Compound; Space group; System; measured; Theory; Remark; Result
TiSrSi2O7; Cmcm, orthorhombic; uniaxial [001] strain of -0.75%; -; SevenNet-l3i5 (machine-learned potential); -; volume 12.9 Å³/atom
AgLaMgY; F-43m, cubic; -; -; PBEsol; without LO-TO splitting; top optical phonon 216 cm-1
In3TiRh4; P4/mmm; -; -; PET-OMAD-S (machine-learned potential); without LO-TO splitting; top optical phonon 232 cm-1
orthorhombic barium disilicide; -; uniaxial [001] strain of +0.5%; unstrained BaSi2 (Pnma): volume 29.03 Å³/atom (diffraction); r2SCAN; -; volume 29.6 Å³/atom
Ge2Sn3S4Se6; P3m1, trigonal; -; -; BEEF-vdW; -; energy of formation -0.25 eV/atom
B1 lead sulfide; -; uniaxial [110] strain of -0.5%; -; r2SCAN; -; lowest optical phonon at the zone centre (negative if imaginary) 39.97 cm⁻¹
Cs2P2SO5; Imm2, orthorhombic; -; -; PBEsol; -; volume 23.4 Å³/atom
K2GeH6; Fm-3m, cubic; -; -; HSE06; without LO-TO splitting; top optical phonon 1715 cm-1